Simulation summary

r2SCAN run on PtGa2O5 [C2/m] finished: volume per atom = 12.2 Å3/atom
r2SCAN run on scandium zirconate [R3], temperature: 300 finished: κ_L,c(300 K) from DFT (r2SCAN) + phonon BTE = 4.26 W/m-K
r²SCAN+U run on TaVO4 [I41md] finished: net spin moment = 0.00 μB/atom
phonons alone in r²SCAN, at 300 K run on PrNi2Pd2Al [Cmmm] finished: electron λ_mfp (300 K, r2SCAN) = 14.5 nm
HSE06 run on PbSnW2O8 [P21] finished: calculated energy gap = 4.64 eV
r²SCAN+rVV10 run on CsLiAlF5 [Imma] finished: net spin moment = 0.00 μB/atom
HSE06 run on MoB2O6 [C2] finished: volume per atom = 18.4 Å3/atom
r²SCAN+rVV10 run on ordered AgMg2.5Cd1.5I9 [C2] finished: ρ = 5.05 g/cm³, signed distance to the hull of all other phases (positive above) = 14 meV atom⁻¹, crystal binding energy relative to isolated atoms = 2.53 eV/atom
r2SCAN run on Cd2Si3Se8 [P-4] finished: net spin moment = 0.00 μB/atom
HSEsol run on ordered In0.125Ga0.375Al0.5I2 [P2] finished: net spin moment = 0.00 μB/atom
derived from AMSET without the carriers' screening of phonons (r²SCAN's bands fitted to HSE06's, with spin-orbit coupling), and from the phonons' Boltzmann equation (r²SCAN) run on CsAg3S2 [P-3m1], temperature: 900, bands: hse06, carriers: holes, doping: 19 finished: ZT_max (p-type, T = 900 K, κ_ph scaled from 300 K) = 0.98
r2SCAN run on CaF2-type cobalt disilicide finished: current spin polarization P (majority minus minority) = 0.00 %, minimum plasma energy ħω_p over all directions = 6.54 eV, largest principal plasma frequency = 6.54 eV, ρ_0λ = 9.3 10⁻¹⁶ Ω m², best-axis ρλ product = 9.3 10⁻¹⁶ Ω m², worst-axis ρλ product = 9.3 10⁻¹⁶ Ω m²
r2SCAN run on Mo4TcSiB2 [Fmm2] finished: calculated energy gap = 0.00 eV
HSE06 run on scandium(III) sulfide [P63/m] finished: calculated smallest direct band-gap energy E_g,dir = 2.02 eV [measured: Sc2S3 (Fddd): band gap = 2.53 eV (powder, diffuse reflection spectroscopy)]
a learned potential, harmonic, on a structure that the potential relaxed and DFT didn't run on silicon disulfide [I-43m] finished: lowest Γ-point optical phonon frequency from a machine-learned potential (negative if imaginary) = 91 1/cm, ω_max(Γ) (MLIP, no LO-TO splitting) = 587 1/cm, minimum phonon frequency over cell-doubling q-points with a machine-learned interatomic potential (negative values denote imaginary frequencies) = 38 1/cm, largest imaginary phonon frequency from a machine-learning potential (given as negative, 0 if none) = 0 1/cm, highest phonon wavenumber calculated with a machine-learning force field = 605 1/cm, mean phonon frequency ⟨ω⟩ (MLIP) = 315 1/cm [measured: SiS2 (bulk chain structure of edge-sharing tetrahedra, Ibam): highest zone-centre phonon = 630 cm⁻¹ (Raman)]
HSE06 run on K10Zn4Ge4Se3S14 [I-4m2] finished: enthalpy of formation = -1.04 eV/atom
HSE06 run on ordered Hf0.5Ti0.5O2 [P21] finished: calculated smallest direct band-gap energy E_g,dir = 4.39 eV
r²SCAN+rVV10 run on Tl6Ti2O6S [Pmmn] finished: shear elastic modulus = 9 GPa, Young's modulus = 23 GPa
r2SCAN run on Te2Se [P21/c] finished: ρ = 5.31 g/cm³, signed distance to the hull of all other phases (positive above) = 19 meV atom⁻¹, crystal binding energy relative to isolated atoms = 2.35 eV/atom
r2SCAN run on zinc oxide, temperature: 300, grain: 20 finished: κ_L,c(300 K) from DFT (r2SCAN) + phonon BTE = 52.92 W/m-K [measured: thermal conductivity = 54 W/(m K) (single crystal, along c, 300 K)]
r²SCAN+rVV10 run on CsBr2Cl5 [P-1] finished: enthalpy of formation = -0.70 eV/atom
r²SCAN+rVV10 run on LiCaTiWO6 [R3] finished: current spin polarization P (majority minus minority) = 0.00 %, rms Fermi velocity = 4.84 10⁵ m/s, minimum plasma energy ħω_p over all directions = 3.50 eV, ρ_0λ = 18.7 10⁻¹⁶ Ω m², best-axis ρλ product = 17.6 10⁻¹⁶ Ω m², worst-axis ρλ product = 19.2 10⁻¹⁶ Ω m²
r²SCAN+U+rVV10 run on Fe2O(CO2)F4 [P21/c] finished: ρ = 3.08 g/cm³, signed distance to the hull of all other phases (positive above) = 82 meV atom⁻¹
r2SCAN run on Zr2Sn [I4/mcm] finished: volume per atom = 22.9 Å3/atom